Simulation summary

HISS gives ScIn$_3$N$_4$ (space group P$\bar{4}$3m) (remark: without LO-TO splitting) a highest zone-center phonon frequency of 652 cm-1.

PBEsol gives tetragonal KN$_3$ (remark: without LO-TO splitting) a highest zone-center phonon frequency of 2099 cm-1. In experiments on KN3 (I4/mcm), the highest zone-centre phonon is 2002 cm⁻¹ (infrared).

r2SCAN predicts that CGe2Si5 (space group I-42m) (remark: without LO-TO splitting) has a highest zone-center phonon frequency of 668 cm-1.

SevenNet-l3i5 (machine-learned potential) gives TiTa$_7$ (space group P4/mmm) (remark: without LO-TO splitting) a highest zone-center phonon frequency of 185 cm-1.

HSE06 predicts that Sr2SiF8 (space group C2/m) (+2% uniaxial strain along [001]) (remark: without LO-TO splitting) has a highest zone-center phonon frequency of 809 cm-1.

HSE06 predicts that Sr$_7$CaAs$_4$ (space group R3m) (on the lattice of Sr7CaP4) (remark: without LO-TO splitting) has a highest zone-center phonon frequency of 193 cm-1.

r2SCAN gives CaB$_2$S$_4$ (space group Cccm) (remark: without LO-TO splitting) a highest zone-center phonon frequency of 800 cm-1.

PBEsol predicts that Ti$_3$InO (space group Cmmm) (remark: without LO-TO splitting) has a highest zone-center phonon frequency of 608 cm-1.

PET-OMAD-S (machine-learned potential) predicts that Sr$_4$S$_3$Se (space group Pm$\bar{3}$m) (remark: without LO-TO splitting) has a highest zone-center phonon frequency of 196 cm-1.

PBEsol predicts that infinite-layer SrCuO$_2$ (remark: without LO-TO splitting) has a highest zone-center phonon frequency of 519 cm-1. As measured, SrCuO2 (Cmcm) has a highest zone-centre phonon of 580 cm⁻¹ (single crystal, polarized far-infrared reflectivity fit).

r2SCAN gives ScSbS2 (space group P1) (on the lattice of ScBiS2) (remark: without LO-TO splitting) a highest zone-center phonon frequency of 345 cm-1.

PBEsol predicts that wolframite-type MgWO$_4$ (space group P2/c) (+2% biaxial strain in the (001) plane, other dimensions held) (remark: without LO-TO splitting) has a highest zone-center phonon frequency of 878 cm-1. As measured, unstrained MgWO4 (wolframite, P2/c) has a highest zone-centre phonon of 916.8 cm⁻¹ (highest Raman-active mode (Ag); infrared modes not listed, Raman spectroscopy).

PBEsol gives InAl3P2Sb2 (space group Cm) (+1% biaxial strain in the (001) plane) (remark: without LO-TO splitting) a highest zone-center phonon frequency of 416 cm-1.

BEEF-vdW predicts that LiYPdSi (space group F-43m) (remark: without LO-TO splitting) has a highest zone-center phonon frequency of 393 cm-1.

r2SCAN predicts that YNi4Ga (space group Cmmm) (remark: without LO-TO splitting) has a highest zone-center phonon frequency of 312 cm-1.

r2SCAN predicts that SrAl$_2$Te$_4$ (space group P4/nbm) (remark: without LO-TO splitting) has a highest zone-center phonon frequency of 367 cm-1.

r2SCAN gives AuAg$_4$ (space group Immm) (remark: without LO-TO splitting) a highest zone-center phonon frequency of 152 cm-1.

PET-OMat-S (machine-learned potential) gives half-Heusler DyPdBi (remark: not the ground state; without LO-TO splitting) a highest zone-center phonon frequency of 134 cm-1.

PET-MAD-S 1.6 (machine-learned potential) predicts that Ag3SO4F (space group P-43m) (at 16 GPa) (remark: without LO-TO splitting) has a highest zone-center phonon frequency of 1113 cm-1.

PET-OMAD-S (machine-learned potential) predicts that ScBiO4 (space group Cmmm) (remark: without LO-TO splitting) has a highest zone-center phonon frequency of 655 cm-1.

LDA gives SrAg$_2$Te$_2$ (space group I4/mmm) (remark: without LO-TO splitting) a highest zone-center phonon frequency of 142 cm-1.

PBEsol predicts that zincblende MgTe (remark: without LO-TO splitting) has a highest zone-center phonon frequency of 238 cm-1. In experiments on MgTe (phase not stated), the zone-centre TO phonon is 235 cm⁻¹ (300 K, Raman spectroscopy).

LDA gives Mg$_2$AgSb (space group Fm$\bar{3}$m) (remark: without LO-TO splitting) a highest zone-center phonon frequency of 207 cm-1.

r2SCAN predicts that Li$_2$CaI$_4$ (space group C2/m) (remark: without LO-TO splitting) has a highest zone-center phonon frequency of 312 cm-1.

PBEsol gives Ga$_5$N$_4$As (space group Imm2) (on the lattice of Al5N4As) (remark: without LO-TO splitting) a highest zone-center phonon frequency of 698 cm-1.

PBEsol predicts that MgZnSe$_2$ (space group R3m) (remark: without LO-TO splitting) has a highest zone-center phonon frequency of 293 cm-1.

HSE06 gives CaRu$_2$Al$_3$ (space group P4/mmm) (remark: without LO-TO splitting) a highest zone-center phonon frequency of 410 cm-1.

r2SCAN predicts that cubic TiS$_2$ (space group Fd$\bar{3}$m) (-2.25% biaxial strain in the (110) plane, other dimensions held) (remark: without LO-TO splitting) has a highest zone-center phonon frequency of 397 cm-1.

HSE06 gives TiNbSiGe (space group Pmm2) (remark: doubtful; without LO-TO splitting) a highest zone-center phonon frequency of 389 cm-1.

HSE06 predicts that NaLi2MoF6 (space group R-3) (+3% uniaxial strain along [0001]) (remark: without LO-TO splitting) has a highest zone-center phonon frequency of 528 cm-1.

r2SCAN+D3(BJ) gives Sc$_2$SiGeSe$_6$ (space group R3) (-3% biaxial strain in the (0001) plane) (remark: without LO-TO splitting) a highest zone-center phonon frequency of 471 cm-1.

r2SCAN+D3(BJ)-ATM predicts that AlNbO$_4$ (space group F$\bar{4}$3m) (remark: without LO-TO splitting) has a highest zone-center phonon frequency of 1047 cm-1.